We ran hybrid DFT (HSE06) on BeCd2STe2 in P6_3mc, no. 186 and found that its calculated energy gap is 1.19 eV. We ran HISS on HfO2 in P42/nmc (+2.4% biaxial strain in the (100) plane, other dimensions held) and found that its calculated minimum direct band gap is 7.165 eV, its strain energy per atom is 16.32 meV atom⁻¹ and its mean in-plane stress (negative in compression) is 9.213 GPa. In the lab, unstrained HfO2 (monoclinic, P21/c) shows a smallest direct gap of 5.61 eV (powder, 300 K, diffuse reflectance). When WTiSi2 in P4mm, no. 99 is calculated with DFT (r2SCAN), the density of electronic states g(E) within roughly 0.2 eV on either side of the Fermi level is 0.427 states/eV per atom, the ⟨v_F⟩ is 5.720 10⁵ m/s, the free-carrier plasma energy averaged over all directions is 5.371 eV, the ab-plane unscreened plasma frequency is 5.992 eV, the Drude plasma energy ħω_p along the c axis is 3.838 eV and the direction-averaged resistivity scaling figure of merit (ρ_0λ) is 10.99 10⁻¹⁶ Ω m². When SrZrP2O8 in P-3m1, no. 164 is calculated with SCAN, the effective mass of electrons is 0.82 m_0.